2H-TaS2, +3% uniaxial strain along [11-20] | HSE06+D3(BJ) (remark: without LO-TO splitting) | highest zone-center phonon 421 cm-1 [lab value: unstrained TaS2 (2H, P63/mmc): highest zone-centre phonon 400 cm⁻¹ (Raman spectroscopy)]
K4NiP2S8 (P-1, triclinic) | PBEsol | lowest optical phonon at the zone centre (negative if imaginary) 36.13 cm⁻¹
La2Al2Se (C2/m, monoclinic) | WC | density of states within about 0.4 eV of the Fermi level 0.454 states/eV per atom
Sr3CaSe8 (P2, monoclinic), +2.4% uniaxial strain along [001], other dimensions held | TPSSh | calculated band gap 1.4 eV
Rb2SnCd2Te4 (C2/m, monoclinic), on the lattice of Rb2SnZn2Te4 | PET-OMAD-S (machine-learned potential) | lowest optical phonon at the zone centre (negative if imaginary) 37.59 cm⁻¹
TiIrAgGa (F-43m) | MS0 | volume 15 Å³/atom
double perovskite K2LiAlH6 | r2SCAN | lattice constant a 7.776 Å | density 1.670 g/cm³ | mean distance to the nearest neighbour 2.004 Å | mean distance from K to its 12 nearest neighbours 2.754 Å [lab value: K2LiAlH6 (R-3m): density 1.571 g/cm³]
AsCl2Br (P1, triclinic), at 2 GPa | rVV10 | volume 27 Å³/atom
trigonal BaSi2 (P-3m1) | HSE06 | density of states within about 0.4 eV of the Fermi level 0.222 states/eV per atom
Ca2Cu3 (P-3m1, trigonal) | MS1 | formation energy -0.1 eV/atom
In2NP (P3m1, trigonal), at 1 GPa | PBEsol | volume 20 Å³/atom
HfV2S4Se2 (P-3m1, trigonal) | r2SCAN | density of states within about 0.2 eV of the Fermi level 0.346 states/eV per atom | spin polarisation near the Fermi level 85.23 % | largest spin moment on one atom 1.315 μB